Simulation summary

Task: estimate the PET-MAD-S 1.6 (machine-learned potential) result for InLu₂Se in R3̄m.
Answer: polycrystalline shear modulus in the Voigt-Reuss-Hill approximation 27.61 GPa, isotropic Young's modulus in the Voigt–Reuss–Hill (VRH) scheme 72.41 GPa, C11 103.7 GPa, C12 42.81 GPa, C13 46.42 GPa and C33 96.05 GPa

Q: What does vdW-DF2 give for Nb2Co2GaSb in I-42d?
A: The enthalpy of formation is -0.3 eV per atom.

Q: What does HSE06 give for SiGeO4 in Cc (remark: doubtful: two programs disagree under PBEsol)?
A: The average nearest-neighbour interatomic distance is 1.636 Å, the average distance from Ge to its 4 nearest neighbors is 1.730 Å and the average distance from Si to its 4 nearest neighbors is 1.617 Å.

Task: estimate the LDA (VWN) result for IrTaZr₂ in Cmmm.
Answer: near-Fermi-level density of states (DOS, window half-width ≈ 0.4 eV) 0.925 states/eV per atom

Q: What does PBEsol give for LiLuTe2 in R-3m?
A: The frequency of the lowest Γ-point optical mode (negative values denote imaginary frequencies) is 94.94 cm⁻¹.

Task: estimate the LDA result for sinoite (disilicon dinitride oxide) (+3% equibiaxial strain in (001)).
Answer: calculated minimum direct band gap 4.540 eV

Task: estimate the HSE06 result for TlSnI3 in R-3.
Answer: calculated electronic band gap 2.8 eV

Task: estimate the HSE06 result for PdSnS2 in R-3m (on the lattice of PdSnSe2).
Answer: near-Fermi-level density of states (DOS, window half-width ≈ 0.2 eV) 0.627 states/eV per atom and average band velocity magnitude at EF 5.961 10⁵ m/s

Q: What does DD-RSH-CAM give for AlGaN₂ in Pmc2₁ (-1% equibiaxial strain in (001))?
A: The calculated minimum direct band gap is 5.072 eV.

Q: What does GAM give for Al₂C₄Nb₃Ti₃ in P3m1?
A: The enthalpy of formation is -0.3 eV per atom.

Task: estimate the HSE06 result for HfTiNbSn in P4mm.
Answer: near-Fermi-level density of states (DOS, window half-width ≈ 0.2 eV) 0.460 states/eV per atom and average band velocity magnitude at EF 5.104 10⁵ m/s

Q: What does r²SCAN give for LaSi₄Sr in I4̄m2?
A: The near-Fermi-level density of states (DOS, window half-width ≈ 0.2 eV) is 0.295 states/eV per atom, the ħω_p (directional average) is 4.087 eV, the ab-plane unscreened plasma frequency is 4.633 eV, the c-axis unscreened plasma energy is 2.680 eV, the ρ × λ (directional average) is 21.61 10⁻¹⁶ Ω m² and the basal-plane ρλ is 18.03 10⁻¹⁶ Ω m².

Q: What does LDA give for CsIO₆Sr₂ in R3̄?
A: The electron band mass is 0.60 m₀.

Q: What does r²SCAN give for InGa2Sb3 in I-4m2?
A: The lattice parameter a is 4.429 Å, the cell parameter along the c axis is 18.90 Å, the D_calc is 5.549 g/cm³ and the average nearest-neighbour interatomic distance is 2.696 Å.

Q: What does r²SCAN give for Cu3Ti-type Cu₃Sn (sheared by +1.5% between the [010] and [100] axes)?
A: The near-Fermi-level density of states (DOS, window half-width ≈ 0.2 eV) is 0.257 states/eV per atom, the total energy per atom referenced to zero strain is 0.664 meV/atom and the shearing stress is 0.971 GPa.

Q: What does PET-OMat-S+D3(BJ) (machine-learned potential) give for MgO₂Zn in P3̄m1 (at a pressure of 20 GPa)?
A: The directionally averaged lattice thermal conductivity κL at room temperature is 13.94 W/mK, the lattice thermal conductivity κ⊥ (normal to c) at room temperature is 15.33 W/mK, the c-axis κ_lat at room temperature is 11.15 W/mK and the κl,avg (300 K, no isotope scattering) is 14.47 W/mK.

Q: What does PET-MAD-S 1.6 (machine-learned potential) give for C₄MoSiV₂ in P3m1 (-1% equibiaxial strain in (0001))?
A: The frequency of the lowest Γ-point optical mode (negative values denote imaginary frequencies) is 83.53 cm⁻¹.

Task: estimate the r²SCAN result for Bi₄GeMg₂Si in I4̄.
Answer: atomic volume 34 Å³/atom

Task: estimate the PET-OMat-S (machine-learned potential) result for Br₄Cs₂I₂Te in I4/mmm (remark: without LO-TO splitting).
Answer: top zone-centre optical mode 179 cm⁻¹

Q: What does r2SCAN+SOC give for Al₂CaGa₄ in I4/mmm?
A: The near-Fermi-level density of states (DOS, window half-width ≈ 0.2 eV) is 0.374 states/eV per atom.

Task: estimate the rVV10 result for Nb₂PtS₄Se₂ in C2/m.
Answer: compression modulus 44 GPa

Task: estimate the PET-OMat-S (machine-learned potential) result for LaSc2Mg3 in P4/mmm (remark: doubtful: it relaxed to a cell whose proportions differ from the given one's by over 8%).
Answer: frequency of the lowest Γ-point optical mode (negative values denote imaginary frequencies) 81.70 cm⁻¹

Q: What does SevenNet-l3i5 (machine-learned potential) give for N₂OTi₂ in I4/mmm?
A: The compression modulus is 180 GPa.

Q: What does HSE06 give for γ-magnesium orthogermanate (+3% uniaxial strain parallel to [001])?
A: The atomic volume is 10 Å³/atom.
Measurements on unstrained Mg2GeO4 (Fd-3m) find a volume of 10.01 Å³/atom (diffraction).